Computed values

Compound  Space group  Case  experiment  Method  Remark  Calculated energy gap [eV]
Al4Pt2Ru  R-3m, rhombohedral  uniaxially strained by +1% along [0001]  -  r²SCAN  -  0.00
AlAs  Pa-3  -  AlAs (F-43m): band gap 2.16 eV (approximate)  r²SCAN+D4  -  0.79
Pt5ZrAs  P4/mmm, tetragonal  -  -  HSE  -  0.00
Pd2Mn  Immm, orthorhombic  -  -  PBEsol+DMFT  not the ground state  0.00
Zr2HfS2Se4  P3m1, trigonal  under 6 GPa pressure  -  r²SCAN  -  0.23
Al3Ga2N5  Imm2, orthorhombic  under 20 GPa pressure  Al3Ga2N5 (alloy, P63mc): band gap 5.0 eV (film, 10 K, band-edge photoluminescence peak)  r²SCAN  -  3.85
C15 Cr2Nb  -  under biaxial strain of +0.5% in the (001) plane  -  PBEsol+DMFT  -  0.00
Ba2Zn2AsSbF2  P4mm  -  -  HSE  -  0.56